First-principles data

When InAlS3 [Cc, No. 9] is calculated with the Wannier-Mott model (on r²SCAN's masses and permittivity), the Wannier-Mott exciton radius is 12.2 angstrom and the Wannier-Mott exciton binding energy is 0.113 eV.

When Tl2U2O7 [C2/m, No. 12] is calculated with r²SCAN, the volume is 18.2 A^3/atom.

We ran r²SCAN, quasi-harmonic to first order on KMgBS3 [P213, No. 198] and found that its average linear CTE at room temperature (r2SCAN) is 24.2 10⁻⁶/K, its average Grüneisen parameter at room temperature (r2SCAN) is 1.44 and its (∂P/∂T)_V at room temperature (r2SCAN) is 2.07 MPa/K.

Experiment gives RbSn2Br5 (I4/mcm) an optical gap of 3.08 eV (powder, 295 K, diffuse reflectance). We ran r²SCAN+rVV10 on RbSn2Br5 [I4/mcm, No. 140] and found that its computed minimum vertical gap between the valence and conduction bands is 2.76 eV.

When Rb4MgP2 [R-3m, No. 166] is calculated with r²SCAN+rVV10, the computed band gap is 0.69 eV.

We ran r²SCAN on ScNiSi3 [Cmmm, No. 65] and found that its total magnetic moment per atom is 0.00 μB/atom.

When KSrCeSbO6 [F-43m] is calculated with r²SCAN+rVV10, the volume is 14.6 A^3/atom.

We ran HSE06 on BaZnSbF [P4/nmm] and found that its computed minimum vertical gap between the valence and conduction bands is 0.11 eV.

When Sr3SnN [Pm-3m, No. 221] is calculated with r²SCAN+rVV10 (remark: the magnetic order is undecided), the maximum magnetic moment on an individual atom is 0.21 μ_B, the magnetisation μ0M is 0.03 T, the magnitude of the spin polarisation P at the Fermi energy is 36 % and the energy advantage of parallel spin alignment over the best alternative arrangement is 4 meV per magnetic atom.

We ran r²SCAN on B2 ScMg [Pm-3m] and found that its crystal density is 2.48 g/cm3, its energy relative to competing phases is -3 meV atom⁻¹, its atomisation energy per atom is 2.91 eV per atom and its DOS at EF is 1.19 per eV per atom.

We ran r²SCAN+rVV10 on CsInSiS4 [P4/nbm, No. 125] and found that its ΔEf is -1.03 eV per atom.

We ran r²SCAN, Reuss's bound at 300 K on MgRuB [Fddd] and found that its r2SCAN-calculated K_Reuss at room temperature is 162.2 GPa.